ordered ZnTe₀.₂₅Se₀.₇₅ in #215 by an optimally tuned hybrid with spin-orbit coupling → calculated energy gap 2.40 eV
CaPtAl6 in P4/mmm, (201) surface by r2SCAN meta-GGA → E_surf 1.21 J/m2
zircon (ZrSiO₄) by PBE0 → V/N 10.9 Å³ per atom; vs observed: volume 10.93 Å³/atom (diffraction)
Nb2Te in P4/nmm by r²SCAN+D4 → interlayer sliding barrier 4.97 meV/Å², sliding energy barrier (higher value if there are two interlayer gaps) 4.97 meV/Å²